DFT results

At the r²SCAN+rVV10 level, PbSrS2 [I41/amd] shows a formation energy from the elements of -1.58 eV/atom. According to r²SCAN, CoAsTe [P213] has a formation energy from the elements of -0.19 eV/atom. According to r²SCAN, BeBaSiO2F4 [P21] has a formation energy from the elements of -3.59 eV/atom. According to r²SCAN, Hf2Sb2N [P-3m1] has a formation energy from the elements of -0.89 eV/atom. According to r²SCAN, B5C2N5 [Pmma] has a formation energy from the elements of -1.09 eV/atom. According to r²SCAN, Pd3Ge2 [Pnma] has a formation energy from the elements of -0.45 eV/atom. At the r²SCAN level, La4IrCu2Si3HBr [R3m] shows a formation energy from the elements of -0.93 eV/atom. At the r²SCAN level, Al2Zr4SrC3 [P-3m1] shows a formation energy from the elements of -0.61 eV/atom. According to r²SCANh, Ir2HgSe4 [Fd-3m] has a formation energy from the elements of -0.43 eV/atom. According to PBEsol, Be2Pt3La [P6/mmm] has a formation energy from the elements of -0.95 eV/atom. According to r²SCAN, copper strontium tin selenide (SrCu2SnSe4) [Ama2] has a formation energy from the elements of -0.84 eV/atom. At the r²SCAN level, SrWO4 [Cmc21] shows a formation energy from the elements of -2.79 eV/atom. When SrWO4 (I41/a) is measured, the formation enthalpy is -1639 kJ/mol (298 K, Barin's thermochemical tables). According to r²SCAN+rVV10, Si3SbBr [P3m1] has a formation energy from the elements of -0.13 eV/atom. At the r²SCAN level, In3La [Pm-3m] shows a formation energy from the elements of -0.59 eV/atom. When it is measured, the formation enthalpy is -209 kJ/mol (AuCu3 type, 298 K, calorimetry). According to r²SCAN, Al6GaCu7O14 [C2/m] has a formation energy from the elements of -2.17 eV/atom. According to r²SCAN+U+rVV10, Cu5TlO3 [P-3m1] has a formation energy from the elements of -0.56 eV/atom. At the r²SCAN level, zirconium orthosilicate (ZrSiO4) [I41/amd] shows a formation energy from the elements of -3.42 eV/atom. Experimentally, it has a formation enthalpy of -2033.4 kJ/mol (zircon). According to r²SCAN, Ca2SiS4 [Pnma] has a formation energy from the elements of -1.77 eV/atom. At the r²SCAN level, TaAl15Zn6Li2O32 [R-3m] shows a formation energy from the elements of -2.89 eV/atom. At the r²SCAN level, SnCa8 [I4/mmm] shows a formation energy from the elements of -0.17 eV/atom. According to r²SCAN, Y2SiO4Te [Pbcm] has a formation energy from the elements of -3.16 eV/atom. According to r²SCAN+U, SnPbBaF6 [P4/nmm] has a formation energy from the elements of -3.09 eV/atom. According to r²SCAN+rVV10, Hf2TeS3 [R-3m] has a formation energy from the elements of -1.57 eV/atom. At the r²SCAN level, Be2Y [Fd-3m] shows a formation energy from the elements of 0.08 eV/atom.